Computed values

- Cu3N (space group P6322): AM05 cell volume per atom 11 Å³/atom; vs expt.: Cu3N (Pm-3m): volume 13.87 Å³/atom (diffraction)
- ordered Al1.5Ga0.5CO (space group Fmm2), ε = +1.6% along [010], all other strain components zero: GGA-PBEsol strain energy per atom 2.484 meV per atom, σ_uniaxial (tensile > 0) 4.278 GPa
- MgCd3Zn3S7 (space group R3m): r²SCAN heat of formation -1.0 eV per atom
- ZrIn2 (space group Fddd): HSE DOS near EF (about ±0.2 eV) 0.703 states/eV per atom
- MgMoN2 (space group P63mc): GGA-PBEsol (remark: without LO-TO splitting) ω_max(Γ) 847 cm⁻¹
- MgV2S6 (space group C2/m): GGA-PBEsol aggregate shear-wave velocity VS 2.425 km s⁻¹, Debye temperature derived from elastic moduli 286.5 K
- ordered Sr0.25Ca0.75Ge (space group Cm), under uniaxial strain of +1% in the [100] direction: GGA-PBEsol DOS near EF (about ±0.2 eV) 0.435 states/eV per atom, strain energy per atom 0.704 meV per atom, σ_uniaxial (tensile > 0) 0.814 GPa
- Ti2GeO6 (space group P-31m): GGA-PBEsol (remark: without LO-TO splitting) ω_max(Γ) 737 cm⁻¹
- MgInAlSe4 (space group I-4): r²SCAN heat of formation -1.1 eV per atom
- Cu2AuSn2 (space group P3m1): SOGGA heat of formation 0.0 eV per atom
- GaAl5As6 (space group C222), fixed GaAl5P6 cell: r²SCAN calculated E_gap 1.6 eV
- ordered Cs0.25Rb0.25K0.5CdAs (space group C2/m), under uniaxial strain of -1.2% in the [001] direction: r²SCAN lowest zone-center optical phonon frequency (negative if imaginary) 32.26 cm⁻¹